First-principles data

NiAs-type platinum monobismuthide (space group #194) by r2SCAN → density of states within about 0.4 eV of the Fermi level 0.463 states/eV per atom
tetragonal AlGaIn2N4 (space group #121), neutral Ga-on-Al antisite (GaAl), 32-atom cell by PBE → mean outward shift of the defect site's first shell of neighbours 0.055 Å, largest shift of a host atom 0.055 Å
(100) orthorhombic hafnium germanate surface (space group #65), 6.5 Å film by optB88-vdW → ionization energy 8.15 eV
trigonal Ga5InN6 (space group #157) by PBEsol → volume 12.0 Å³ per atom
(001) B20 manganese monosilicide surface, 6.7 Å film by PBEsol → density of states within about 0.2 eV of the Fermi level 0.607 states/eV per atom, spin polarisation near the Fermi level -36.24 %, largest spin moment on one atom 2.628 μB
MgCuO2 (space group I41/amd), (001) surface, 6.8 Å film by LDA → surface energy 0.61 J/m²
(11-20) α-lithium aluminate surface, 8.5 Å film by r2SCAN (remark: doubtful: it includes the strain energy of another functional's geometry) → surface energy 2.27 J/m²
TaSi4C5 (space group P3m1) by revTPSS → density of states within about 0.4 eV of the Fermi level 0.214 states/eV per atom
orthorhombic WNbSe4 (space group #31), ultrathin sheet, 1 layer by LDA (remark: doubtful: it includes the strain energy of another functional's geometry) → formation energy -0.54 eV per atom
orthorhombic HZO (space group #59), neutral Zr-on-Hf antisite (ZrHf), 48-atom cell by PBE → mean outward shift of the defect site's first shell of neighbours 0.006 Å, largest shift of a host atom 0.011 Å
Hg3Zn2SeTe4 (space group Cm), (010) surface, 6.7 Å film by LDA → ionization energy 5.33 eV
(100) monoclinic gallium oxide surface, 6.1 Å film by PBEsol → electron affinity 5.19 eV; vs experiment: electron affinity = 4 eV (single crystal, (100) face, photoemission spectroscopy)
cassiterite (tin dioxide), (100) slab, 12.1 Å film by LDA → electron affinity 7.44 eV; vs experiment: SnO2 (P42/mnm): electron affinity = 4.5 eV
monoclinic Mo2TaS5Se (space group #8), ultrathin sheet, 1 layer by PBE+D3(BJ) → cleavage energy 0.59 J/m²
trigonal Zn2CdMg3O6 (space group #156) by PBEsol → formation energy -1.95 eV per atom
Sn2S3Se (space group Imm2), Cl substituting for Se, 1 in 4 by LDA (remark: doubtful: it includes the strain energy of another functional's geometry) → substitution energy -0.96 eV
In2CTe (space group R3m) by PET-OMat-S (machine-learned potential) → elastic constant C44 7.60 GPa, Poisson's ratio (Hill average) 0.314, longitudinal speed of sound in a polycrystal 3.394 km/s, transverse speed of sound in a polycrystal 1.766 km/s, elastic Debye temperature 199.6 K
trigonal ZnMgO2 (space group #156), P on the O site (PO) (next to 3 Mg and 1 Zn), 1 in 18 by PBE → net spin moment of the cell 1 μB, largest spin moment on one atom 0.301 μB
monoclinic Zn2Hg2CdTe5 (space group #8) by LDA → computed band gap 0.16 eV
monoclinic BiSbSeTe2 (space group #12), ultrathin sheet, 1 layer by HSE06@PBE → electron affinity 4.13 eV
(110) xenotime yttrium phosphate surface, 12.2 Å film by SevenNet-l3i5 (machine-learned potential) → surface energy 0.84 J/m²
trigonal Mg4H2O5 (space group #164), ultrathin sheet, 1 layer by PBE+D3(BJ) → electron affinity 1.01 eV
(11-20) rhombohedral SnPb4SeTe4 surface (space group #160), 9.1 Å film by PBEsol → mean distance to the nearest neighbour 2.964 Å, distance between the film's outermost nuclei 7.168 Å, shortest distance between two atoms 2.748 Å
SnNiCuAg, (110) surface slab, about 9 Å thick, with Au for the outermost Sn by PBEsol → work function 4.74 eV